Computed values

DFT (PBEsol) run on Mg3HgS4 [P-43m] finished: volume = 23.2 Å3/atom
r2SCAN+rVV10 run on Sn3GeSe4 [No. 6] finished: volume = 26.4 Å3/atom
HSE12 run on Hf2CSi [No. 194] finished: volume = 15.4 Å3/atom
PET-OMAD-S (machine-learned potential) run on Ta3Ti [No. 71], at a pressure of 8 GPa finished: volume = 16.5 Å3/atom
DFT (PBEsol) run on phi-In2Ag [No. 140], at a pressure of 2 GPa finished: volume = 21.2 Å3/atom; vs expt.: In2Ag (I4/mcm) at ambient pressure: volume = 22.17 Å³/atom (diffraction)
SevenNet-l3i5 (machine-learned potential) run on B4N2PAs [R3m] (remark: doubtful: it relaxed to a cell whose proportions differ from the given one's by over 8%) finished: volume = 8.7 Å3/atom
r2SCAN meta-GGA run on BaNb2O6 [C2/m], -2.4% uniaxial strain along [001] finished: volume = 15.4 Å3/atom; vs expt.: unstrained BaNb2O6 (P21/c): volume = 13.86 Å³/atom (diffraction)
optPBE-vdW run on ZnAu2SiSe2S2 [No. 5] (remark: doubtful: this method may have relaxed the cell to another structure than the given one) finished: volume = 23.7 Å3/atom
DFT-LDA run on VCuAuAgTe4 [No. 16] finished: volume = 26.6 Å3/atom
DFT-LDA run on Na3TeF [No. 221] finished: volume = 19.1 Å3/atom
r2SCAN+rVV10 run on ZrMoSe4 [C2/m] finished: volume = 23.6 Å3/atom
HSE06+D3(BJ) run on CdCaAsCl [No. 166] finished: volume = 23.8 Å3/atom
MS0 run on NiWHf2 [No. 123] finished: volume = 16.7 Å3/atom
vdW-DF2 run on ZrTl2F6 [No. 164], (0001) biaxial strain, ε = +3% finished: volume = 18.5 Å3/atom
DFT (PBEsol) run on Ac2Cs2SeS3 [No. 6] finished: volume = 34.7 Å3/atom
BEEF-vdW run on Ga2NP [R3m], +3% biaxial strain in the (0001) plane finished: volume = 17.1 Å3/atom